{"formula": "elpasolite-type F6GaK2Na", "sg": "Fm-3m", "xc": "r2SCAN+rVV10", "theoretical band gap [eV]": 7.36}
{"formula": "CaSe4SnSr2", "sg": "Cmmm", "xc": "r2SCAN meta-GGA", "net magnetic moment [μB per atom]": 0.00}
{"formula": "AgF3", "sg": "P6122", "xc": "r2SCAN meta-GGA", "electronic permittivity by r2SCAN": 6.37}
{"formula": "H6MgMoO6", "sg": "P1", "xc": "r2SCAN+U+rVV10", "density [g/cm³]": 3.39, "energy above competing phases [meV/atom]": 28}
{"formula": "Li8GdAg", "sg": "P4mm", "xc": "r2SCAN meta-GGA", "density [g/cm³]": 2.46, "energy above competing phases [meV/atom]": 17, "cohesive energy [eV/atom]": 1.99, "states at Fermi level [per eV per atom]": 0.48}
{"formula": "AgI3V", "sg": "R-3", "xc": "r2SCAN+rVV10", "volume [Å³ per atom]": 31.6}
{"formula": "Pd2S4Si", "sg": "P4/nmm", "xc": "HSE06 hybrid DFT", "theoretical least direct gap [eV]": 2.17}
{"formula": "LaCoO3", "sg": "Pm", "xc": "HSE06 hybrid DFT", "theoretical band gap [eV]": 1.81, "measured": "LaCoO3 (R-3c): band gap 0.3 eV (at an unstated temperature, by optical conductivity)"}
{"formula": "RbNa5O3", "sg": "P4/nmm", "xc": "r2SCAN meta-GGA", "net magnetic moment [μB per atom]": 0.00}
{"formula": "LaNb3O6", "sg": "Cm", "case": "gap: HSE06, wavelength: 589, thickness: 500", "xc": "an independent-particle absorption spectrum (r2SCAN, shifted to HSE06's gap)", "theoretical height of the onset of absorption above the band gap [eV]": 0.19, "refractive index at 589 nm": 3.20, "birefringence at 589 nm": 1.187}
{"formula": "Ba3S4SiTe", "sg": "Pnma", "xc": "HSEsol", "volume [Å³ per atom]": 28.4}
{"formula": "Fe2Li2OSe3", "sg": "Pc", "xc": "r2SCAN meta-GGA", "formation energy [eV per atom]": -1.02}